We ran PBE+D3(BJ) on Bi1 S3 Sb1 [R3m, no. 160] and found that its ρ_calc is 5.769 g/cm³, its avg. NN distance rNN is 2.737 angstrom, its a-axis length is 3.949 angstrom, its cell length c is 27.30 angstrom and its mean distance between the S site and its first-shell neighbors is 2.810 angstrom.
When LaYH6O6 [P-6] is calculated with DFT-PBE, the cell volume per atom is 9.7 Å^3/atom.
When rock salt NaF is calculated with GLLB-SC, the electron effective mass m* is 0.66 m_e.
When CoCu2Al [R-3m] is calculated with PET-OMat-S (machine-learned potential), the K0 is 139 GPa.
We ran DFT-PBEsol on Sr2ZrRuO6 [P4/mmm] (remark: not the ground state; doubtful) and found that its formation energy from the elements is -2.61 eV per atom.
We ran DFT (LDA) on a 2D form of S2 Sn1 (+1.5% biaxial strain in its plane) and found that its lowest zone-centre optic mode frequency (negative when imaginary) is 196.3 1/cm.
We ran PET-OMat-S (machine-learned potential) on Al1 As2 Ga1 [P3m1, no. 156] and found that its cell volume per atom is 23.7 Å^3/atom.
When orthorhombic As is calculated with PBE+D3(BJ), the cell volume per atom is 21.7 Å^3/atom. In experiments on it, the volume is 22.13 Å³/atom (diffraction).
We ran DFT (LDA) on Al2 B1 Ga1 P4 [Pmm2, no. 25] and found that its mh* (harmonic average over directions) is 0.294 m_e.
We ran DFT-r2SCAN on Hf5Pt3Si8 [Pm] and found that its cell volume per atom is 16.3 Å^3/atom.
We ran DFT-PBEsol on rock salt HfB and found that its cell volume per atom is 13.8 Å^3/atom.
When Cd2HgTe3 [Imm2] is calculated with WC, the calculated direct gap Eg,dir is 0.318 eV.
When α-BiFeO3 (+0.75% biaxial strain in the (0001) plane) is calculated with SevenNet-0 (machine-learned potential), the cell volume per atom is 13.1 Å^3/atom. Experiment gives unstrained BiFeO3 (R3c) a volume of 12.36 Å³/atom (296 K, diffraction).
When Co2 Pd2 Ru1 Si10 [I4mm, no. 107] (at 12 GPa) is calculated with DFT-PBEsol, the calculated VBM–CBM gap is 0.00 eV.
We ran HSE06@PBE on a sheet of InS (+3% uniaxial strain along a shortest lattice vector) and found that its calculated VBM–CBM gap is 2.54 eV.
When Cs2 O8 Rb1 Ta1 [I-42m, no. 121] (+1% biaxial strain in the (001) plane) is calculated with DFT (LDA), the electron effective mass m* is 1.17 m_e.